DFT results

Calculations on cubic Cl$_{6}$CsP (space group F-43m) with SCAN yield a calculated VBM–CBM gap of 2.09 eV.
With HSE06, we obtain for CaWO4 (space group I41/a) (+4.5% shear strain between [110] and [001]) a calculated VBM–CBM gap of 5.58 eV.
With HSE06+D3(BJ), we obtain for rhombohedral GeP (germanium phosphide) (space group R-3m) (remark: doubtful) a calculated VBM–CBM gap of 0.21 eV. Experimentally, GeP (C2/m) has a band gap of 0.9 eV.
With HSE06, we obtain for orthorhombic AlGaNiPt$_{2}$Ti (space group Amm2) a calculated VBM–CBM gap of 0.00 eV.
With BEEF-vdW, we obtain for hexagonal AgGaSc (space group P-62m) a calculated VBM–CBM gap of 0.00 eV.
With HSE06, we obtain for L12 trinickel aluminide ((001)-plane biaxial strain: -1%) a calculated VBM–CBM gap of 0.00 eV. Experiment gives unstrained Ni3Al (Cu3Au type, Pm-3m) a band gap of 0 eV (a metal, no gap).
With HSE06, we obtain for rhombohedral Al$_{5}$GaInP$_{7}$ (space group R3m) ((0001)-plane biaxial strain: -1%) a calculated VBM–CBM gap of 1.66 eV.
With SCAN, we obtain for tetragonal MoN$_{3}$VZr (space group I4mm) a calculated VBM–CBM gap of 0.00 eV.
With PBEsol, we obtain for Mg4Zn3O7 (space group R-3m) (at 4 GPa) a calculated VBM–CBM gap of 2.47 eV.
With r2SCAN+D3(BJ), we obtain for trigonal FeTaTe$_{2}$ (space group P3m1) (spin spiral, turn angle 120°) a calculated VBM–CBM gap of 0.00 eV.
With SCAN, we obtain for AlB3N3P (space group Amm2) a calculated VBM–CBM gap of 0.00 eV.
Calculations on RbTaP2O8 (space group C2/m) (+1.5% uniaxial strain along [001], other dimensions held) with DD-RSH-CAM yield a calculated VBM–CBM gap of 7.35 eV.